| Compound | Space group | Case | Theory | Remark | Result | observed |
|---|---|---|---|---|---|---|
| SrCaIr4Ge4 (strontium calcium iridium germanide) | Cmmm | +1.5% biaxial strain in the (001) plane | HSE06 | - | lowest zone-center optical phonon frequency (negative if imaginary) 79.25 1/cm | - |
| Bi3O4Se2Y | Amm2 | - | mBEEF | doubtful | conduction-band effective mass 0.34 m_e | - |
| In-Cu compound In5Cu | P-3m1 | - | r2SCAN | - | density of states within about 0.2 eV of the Fermi energy 0.416 states/eV per atom; isotropically averaged Drude plasma energy 9.424 eV; basal-plane Drude plasma energy ħω_p 9.427 eV; Drude ħω_p (c-axis component) 9.419 eV; mean ρ_0 × λ over crystal directions 7.995 10⁻¹⁶ Ω m²; bulk resistivity × MFP, basal plane 8.073 10⁻¹⁶ Ω m² | - |
| PdPt2Bi2 | R-3m | - | MS1 | - | average volume per atom 20.9 A^3/atom | - |
| B3InN4 | P-43m | +1% biaxial strain in the (111) plane | r2SCAN | - | average volume per atom 8.2 A^3/atom | - |
| Sr5MgS6 (strontium magnesium sulfide) | C2/m | +2.4% uniaxial strain along [010] | PET-OMat-S (machine-learned potential) | - | lowest zone-center optical phonon frequency (negative if imaginary) 56.52 1/cm | - |
| epsilon-Co3N | - | -2.25% biaxial strain in the (11-20) plane | MS1 | - | magnetic moment per atom 0.77 μB per atom | - |
| Pt-Ag compound Pt8Ag | I4/mmm | - | r²SCAN+SOC | - | density of states within about 0.4 eV of the Fermi energy 1.213 states/eV per atom | - |
| Sn5SSe2Te2 | I4mm | - | MACE-MPA-0 (machine-learned potential) | - | lowest zone-center optical phonon frequency (negative if imaginary) -88.25 1/cm | - |
| KBiTe2 (potassium bismuth telluride) | R3m | - | RS-DDH+SOC | - | theoretical lowest direct bandgap 1.034 eV | - |
| V-Ir compound VIr3 | Pmmn | - | MACE-MPA-0 (machine-learned potential) | - | average volume per atom 14.0 A^3/atom | VIr3 (Pm-3m): volume = 13.83 Å³/atom (diffraction) |
| PbCd4Se5 (lead cadmium selenide) | Imm2 | - | LDA | - | theoretical band gap 1.16 eV | - |
| FLaO3Se | P-1 | -4.5% uniaxial strain along [001], other dimensions held | M08-SO | - | theoretical lowest direct bandgap 8.328 eV | - |
| Br6PtSe2 | P-1 | - | rev-vdW-DF2 | - | ΔE_f -0.39 eV per atom | - |
| Se2TeZn3 | C222 | - | LC-ωPBE | - | theoretical lowest direct bandgap 6.503 eV | - |
| Ru2NiCu | R-3m | - | PBEsol | - | lowest zone-center optical phonon frequency (negative if imaginary) 90.31 1/cm | - |
| TiNbGe | I4/mmm | - | HSE06 | without LO-TO splitting | highest-frequency Γ mode without LO–TO splitting 317 1/cm | - |
| NaGaO2 (sodium gallium oxide) | I-42d | - | r2SCAN | - | lattice constant a 5.174 Å; lattice constant c 7.668 Å; ρ 4.036 g cm⁻³; mean nearest-neighbour distance 1.968 Å | NaGaO2 (β-NaFeO2 type, Pna21): density = 3.91 g/cm³ |
| BaCaW2S8 (barium calcium tungsten sulfide) | I-4 | - | r2SCAN | - | conduction-band effective mass 1.05 m_e | - |
| BeCd4SeTe4 | R3m | - | PET-OMAD-S+D3(BJ) (machine-learned potential) | without LO-TO splitting | highest-frequency Γ mode without LO–TO splitting 478 1/cm | - |
| Ga2In2P3Sb | Cmm2 | - | LDA | - | average volume per atom 24.1 A^3/atom | - |
| La-Ir-Rh compound La2IrRh | Fm-3m | - | LDA | doubtful | average band velocity magnitude at E_F 3.466 10⁵ m/s | - |
| AcHgO6I | P312 | - | MACE-MPA-0 (machine-learned potential) | - | ΔE_f -1.41 eV per atom | - |
| Be-Ti compound Be2Ti | P6/mmm | - | HSE06 | - | ΔE_f -0.18 eV per atom | - |